First-principles data

## Al4CoRh2Ir (R-3m, No. 166)
HSE06 results
computed band gap: 0.00 eV

## Pt2VSe3Te3 (Cm, No. 8)
PBEsol+DMFT results
computed band gap: 0.00 eV

## Mo2Si (P-31m), +0.75% biaxial strain in the (0001) plane
PBEsol results
volume: 17.4 Å³/atom

## Pb2W2S5Se3 (P3m1, No. 156), at p = 2 GPa
HSE06 results
density of states within about 0.4 eV of the Fermi level: 0.250 states/eV per atom

## C6H14N4O4Te2 (P-1, No. 2)
r2SCAN+D3(BJ) results
remark: doubtful
hole mass (harmonic mean over directions): 1.426 m_e

## YLaNa2S4 (P2/m, No. 10)
SevenNet-0 (machine-learned potential) results
lowest optical phonon at the zone centre (negative if imaginary): 64.49 cm⁻¹

## C32H22CuN8O4S4 (P1, No. 1), at p = 2 GPa
r2SCAN+D3(BJ) results
remark: doubtful
hole mass (harmonic mean over directions): 2.521 m_e

## AlIn2Te4 (I-4, No. 82)
PBEsol results
density of states within about 0.2 eV of the Fermi level: 0.362 states/eV per atom

## Ti2In2O7 (C2/m, No. 12), under biaxial strain of -1% in the (001) plane
PBEsol results
energy relative to the unstrained cell: 1.939 meV/atom
mean in-plane stress, positive in tension: -2.091 GPa

## MgTiF6 (magnesium fluorotitanate) (R-3, No. 148)
r²SCAN results
formation energy: -3.77 eV/atom

## MgHgSn2P4 (I-4)
PBEsol+D3 results
computed smallest direct gap: 0.715 eV

## GaRh2YSi (P4/nmm, No. 129)
MACE-MPA-0 (machine-learned potential) results
formation energy: -1.00 eV/atom

## CoHgC4N4Se4 (I-4, No. 82), under biaxial strain of -1.6% in the (001) plane
PET-OMat-S+D3(BJ) (machine-learned potential) results
remark: doubtful: it relaxed to a cell whose proportions differ from the given one's by over 8%
energy relative to the unstrained cell: 0.632 meV/atom
mean in-plane stress, positive in tension: -0.335 GPa

## nine-layer rhombohedral barium ruthenium trioxide
SevenNet-l3i5 (machine-learned potential) results
volume: 14.3 Å³/atom
lab value: volume 13.78 Å³/atom (diffraction)

## Be2Ge2P3As (C2, No. 5)
HSE06 results
volume: 17.9 Å³/atom

## Ag2InAsS4 (C2)
r²SCAN results
lattice constant a: 8.327 Å
lattice constant b: 11.32 Å
lattice constant c: 5.889 Å
density: 4.514 g/cm³
mean distance to the nearest neighbour: 2.500 Å